crystal & symmetry & system & method & remark & result & observed \\
\hline
Fe2Co3Al & C2/m & - & HSE06 hybrid DFT & - & atomic volume 12.1 A^3/atom & - \\
tetragonal ordered Mg0.5Zn0.5Ge0.5Si0.5As2 & I-4, #82 & +1.2% uniaxial strain along [110] & HSE06 hybrid DFT & - & calculated band gap 1.66 eV & - \\
TlSe-type In0.5Ga0.5Te & I4/mcm, #140 & +3% uniaxial strain along [100], other dimensions held & MACE-MPA-0 (machine-learned potential) & - & strain energy E_s 2.584 meV/atom; axial stress under uniaxial loading (tensile positive) 0.837 GPa & - \\
monoclinic IrGe & P21/c, #14 & - & DFT (PBEsol) & - & E_form -0.26 eV/atom & IrGe (Pnma): formation enthalpy = -0.3431 eV/atom (direct synthesis calorimetry) \\
tetragonal ordered Mo0.5W0.5Se3 & P4mm, #99 & - & r2SCAN meta-GGA & - & crystal density 4.490 g/cc; nearest-neighbor distance averaged over all atoms 2.337 Å; a-axis lattice constant 6.653 Å; lattice parameter c 6.296 Å; mean first-shell distance at the Se site 2.401 Å & - \\
Na2AlGaSSe3 & P1 & - & DFT (PBEsol) & - & atomic volume 25.0 A^3/atom & - \\
rhombohedral Au2NiSn & R3m, #160 & +5.4% shear strain between [1-100] and [0001] & HISS & - & calculated band gap 0.00 eV & - \\
orthorhombic AgSbS2 & Pnma, #62 & - & DFT (PBEsol) & - & atomic volume 22.6 A^3/atom & AgSbS2 (C2/c): volume = 23.17 Å³/atom (diffraction) \\
trigonal Ru2Ga2Ge & P-3m1, #164 & - & MACE-MPA-0 (machine-learned potential) & - & Voigt–Reuss–Hill shear modulus 44.54 GPa; E_Hill 120.4 GPa; c11 189.7 GPa; c12 104.0 GPa; c13 99.07 GPa; c33 234.2 GPa & - \\
tetragonal ZrCoGe2 & P4/nmm, #129 & - & HSE06 hybrid DFT & doubtful: it includes the strain energy of another functional's geometry & E_form -0.47 eV/atom & - \\
triclinic BiNbO4 & P-1, #2 & +0.5% biaxial strain in the (010) plane & DFT (PBEsol) & - & electron effective mass m* 0.98 mₑ & - \\
rhombohedral ZrIrNiSn & R3m, #160 & +2.4% uniaxial strain along [11-20] & PET-MAD-S 1.6 (machine-learned potential) & - & strain energy E_s 1.868 meV/atom; axial stress under uniaxial loading (tensile positive) 1.762 GPa & - \\
bcc Pt & - & - & HSE03 & doubtful: the cell is unstable against strain in DFT & c11 213.9 GPa; c12 293.1 GPa; c44 137.3 GPa & - \\
orthorhombic ZrPdAl & Imma, #74 & - & PET-MAD-S 1.6 (machine-learned potential) & - & Voigt–Reuss–Hill shear modulus 84.06 GPa; E_Hill 210.0 GPa; Poisson's ratio ν_H in the Hill approximation 0.249; longitudinal wave velocity of the polycrystalline aggregate 5.852 km/s; transverse sound velocity v_t of the polycrystalline aggregate 3.382 km/s; θ_D from elastic constants 435.4 K & - \\
monoclinic YInAl2O6 & Cm, #8 & - & r2SCAN meta-GGA & - & lowest zone-center optical phonon frequency (negative if imaginary) -60.47 cm^-1; mean high-frequency relative permittivity 3.698; orientationally averaged refractive index in the long-wavelength limit 1.923 & - \\
monoclinic Hf2ZrVMn2Si4 & Cm, #8 & +2.4% uniaxial strain along [010], other dimensions held & r2SCAN meta-GGA & - & nearest-neighbor distance averaged over all atoms 2.449 Å; distance from manganese to the closest atom in its first coordination shell 2.243 Å; first-shell Mn bond distance (max.) 2.398 Å & - \\